DFT results

A film with its surfaces parallel to the (001) planes of cobalt aluminide (around 12 Å in thickness, indices relative to the ordered structure's axes) was studied in DFT (r2SCAN), where its density of states N(E) averaged over approximately EF ± 0.2 eV equals 0.520 states/eV per atom, its near-EF spin polarization equals -19.12 % and its maximum local spin moment equals 1.452 μ_B.
The (110) surface of NiCuZn2 [Pmmm] (8.4 Å film) was studied in LDA (VWN) (remark: doubtful), where its density of states N(E) averaged over approximately EF ± 0.2 eV equals 0.406 states/eV per atom.
Within DFT (r2SCAN), the rhombohedral Li-Al compound Li₃Al₂(0001) surface [R3̄m] (film thickness 4.7 Å) is found to have a density of states N(E) averaged over approximately EF ± 0.2 eV of 0.560 states/eV per atom.
Within revPBE, rhombohedral Mg-Cu compound MgCu₃ [R3̄m] is found to have a density of states N(E) averaged over approximately EF ± 0.2 eV of 0.286 states/eV per atom and a mean carrier speed at the Fermi energy of 10.29 10⁵ m/s.
The (110) surface of rock-salt ScN [Fm-3m] (11.1 Å film) was studied in DFT (PBE), where its density of states N(E) averaged over approximately EF ± 0.2 eV equals 0.055 states/eV per atom.
Within vdW-DF-C09, the monoclinic ordered Ta₀.₈Nb₀.₂C(100) surface [C2/m] (film thickness 4.6 Å) is found to have a density of states N(E) averaged over approximately EF ± 0.2 eV of 0.453 states/eV per atom.
beta-FeB [Pnma] was studied in DFT (PBE), where its density of states N(E) averaged over approximately EF ± 0.2 eV equals 0.760 states/eV per atom, its near-EF spin polarization equals -63.33 % and its maximum local spin moment equals 1.300 μ_B. In experiments on FeB (Pnma), the ordered moment is 1.1 μB (for Fe, 4 K, magnetisation).
Within DFT (PBE), a film with its surfaces parallel to the (112̄0) planes of HfWC (hafnium tungsten carbide) (around 8 angstroms thick, outermost hafnium swapped out for zirconium) is found to have a density of states N(E) averaged over approximately EF ± 0.2 eV of 0.710 states/eV per atom.
Within DFT (r2SCAN), a two-dimensional (2D) nanosheet of trigonal titanium disulfide [P3̄m1] (layer count 4) is found to have a density of states N(E) averaged over approximately EF ± 0.2 eV of 0.079 states/eV per atom.
Within DFT (PBE), the trigonal dichromium carbide(101̄0) surface [P3̄m1] (film thickness 7.3 Å) (remark: doubtful) is found to have a density of states N(E) averaged over approximately EF ± 0.2 eV of 0.844 states/eV per atom.
A (010) slab of orthorhombic AuCuSb (gold copper antimonide) [Pmm2] (film thickness 6.3 Å) was studied in WC, where its density of states N(E) averaged over approximately EF ± 0.2 eV equals 0.535 states/eV per atom.
A film with its surfaces parallel to the (001) planes of tantalum (around 10 angstroms thick, outermost tantalum swapped out for gold) was studied in optB86b-vdW, where its density of states N(E) averaged over approximately EF ± 0.2 eV equals 0.935 states/eV per atom.
Within DFT (PBE), tetragonal CeCo₂Si₂ (cerium cobalt silicide) [I4/mmm] (remark: doubtful) is found to have a density of states N(E) averaged over approximately EF ± 0.2 eV of 1.177 states/eV per atom.
A film with its surfaces parallel to the (001) planes of Hf-Au compound Hf₂Au (around 12 angstroms thick, outermost hafnium swapped out for zirconium) was studied in DFT (PBE), where its density of states N(E) averaged over approximately EF ± 0.2 eV equals 1.128 states/eV per atom.
Within DFT (LDA), the (001) surface of gamma-TiCu [P4/nmm] (5.8 Å film) is found to have a density of states N(E) averaged over approximately EF ± 0.2 eV of 2.193 states/eV per atom.
The (10-10) surface of hcp Ir [P63/mmc] (14.1 Å film) was studied in DFT (PBEsol), where its density of states N(E) averaged over approximately EF ± 0.2 eV equals 1.283 states/eV per atom.